First-principles data

formula, space group, case, theory, atomic volume [Å^3/atom], experimental value
orthorhombic Sn2PbMgTe4, No. 74, Imma order with 62% unlike pairs, PBEsol, 30.6, -
cubic Fe15Mn, No. 221, -, MACE-MPA-0 (machine-learned potential), 11.8, -
cubic Ta3Sc, No. 225, -, r2SCAN, 18.9, -
Mg4Cd3Se5Te2, R3m, -, r2SCAN, 23.1, -
monoclinic Mg2Ge3, No. 12, -, PBEsol, 19.0, -
trigonal MoRbTeO6, No. 149, -, SevenNet-0 (machine-learned potential), 17.3, -
orthorhombic SnCl3Br, No. 31, at 0.5 GPa, rev-vdW-DF2, 31.0, -
orthorhombic ordered Mg0.2Zn0.8O, No. 71, +2% biaxial strain in the (001) plane, rigid-ion Morse (force field), 9.4, -
triclinic KSeO4, No. 2, +1.5% uniaxial strain along [100], PET-MAD-S 1.6 (machine-learned potential), 17.1, -
monoclinic Sc6As3Sb2Bi, No. 12, -, r2SCAN, 23.2, -
Fe2Co2Al3Si, P4/mmm, P4/mmm order with 25% unlike pairs, PBEsol, 11.0, -
trigonal Y2CAt2, No. 164, -, rev-vdW-DF2, 28.0, -
YBiCu2Te4, P2/m, -, PBEsol, 27.6, -
trigonal PbCoRuO6, No. 149, -2.25% uniaxial strain along [0001], r2SCAN, 11.8, -
InB4N5, I-4, -, PBEsol, 7.3, -
trigonal TeAs2, No. 164, at 1.5 GPa, PET-MAD-S 1.6+D3(BJ) (machine-learned potential), 24.4, -
orthorhombic AlRh2Pt3, No. 65, -, PBEsol, 14.2, -
orthorhombic FeY2C, No. 71, spins alternating (110) planes, AM05, 20.3, -
rhombohedral ZnRu4Ta3, No. 166, -, PBEsol, 14.9, -
triclinic C5H7N11O6, No. 2, -, rVV10, 9.8, "volume 9.97 Å³/atom (150 K, diffraction)"
rhombohedral ordered AuAl0.5In0.5O2, No. 166, -, HSE06, 12.9, -
tetragonal GaNiZr4, No. 124, at 9 GPa, PBEsol, 17.6, -
beta-CuCNS, No. 160, -2% biaxial strain in the (10-10) plane, r2SCAN, 16.7, unstrained CuCNS (Pbca): volume 16.53 Å³/atom (diffraction)
HfZr3TiO10, R3m, -, r2SCAN, 10.6, -